crystal; symmetry; case; functional; remark; result; measured
BaOsF6; R-3m; -; PBEsol; without LO-TO splitting; highest-frequency Γ mode without LO–TO splitting 621 cm⁻¹; -
InB4P5; Imm2; Al substituting for In, 1 in 5; PBEsol; doubtful: it relaxed to a cell whose proportions differ from the given one's by over 8%; density of states N(E) averaged over approximately EF ± 0.4 eV 0.086 states/eV per atom; -
InCu₂Pd₈; No. 12; -; SevenNet-0 (machine-learned potential); -; average volume per atom 15 Å³ per atom; -
AlAgS₂; No. 156; -; HSE06; -; "calculated widest band gap in the vicinity of the Fermi level 2.855 eV; calculated energy gap between occupied and unoccupied states 2.855 eV"; AlAgS2 (I-42d): band gap = 3.13 eV (single crystal, room-temperature gap)
(110)-oriented Al₄NiPtIr₂ surface; No. 99; slab thickness = 10.4 Å; HSE06; -; workfunction 5.0 eV; -
Cd₂KF₅; No. 71; neutral F-site vacancy (V_F) (3-fold site), 32-site supercell; r2SCAN; -; "calculated widest band gap in the vicinity of the Fermi level 3.533 eV; calculated energy gap between occupied and unoccupied states 0.000 eV"; -
Nb6FeSn; Pm-3; Sb substituting for Sn, 1 in 4; r2SCAN+rVV10; doubtful: the cells may be in different spin or electronic states, so their differences needn't come from the stated change; density of states N(E) averaged over approximately EF ± 0.4 eV 0.920 states/eV per atom; -
NbTa₂Se₁₂I; No. 114; -; PET-OMat-S (machine-learned potential); -; ω_max(Γ) of the simulation cell 303.3 cm⁻¹; -
Y₂RbCsSe₄; No. 187; -; r2SCAN; -; formation enthalpy -2.0 eV per atom; -
SnZnCdSe₄; No. 82; neutral O interstitial defect (Oᵢ), 35-site supercell; r2SCAN; -; "calculated widest band gap in the vicinity of the Fermi level 1.349 eV; calculated energy gap between occupied and unoccupied states 1.349 eV"; -
Ta3Mo5; Im-3m; neutral H interstitial, 32-atom cell; PBEsol; -; density of states N(E) averaged over approximately EF ± 0.4 eV 0.549 states/eV per atom; -
Fe3CoNi6; P21/m; (010) surface, 8.0 Å film; r2SCAN; -; surface energy per unit area 2.2 J/m^2; -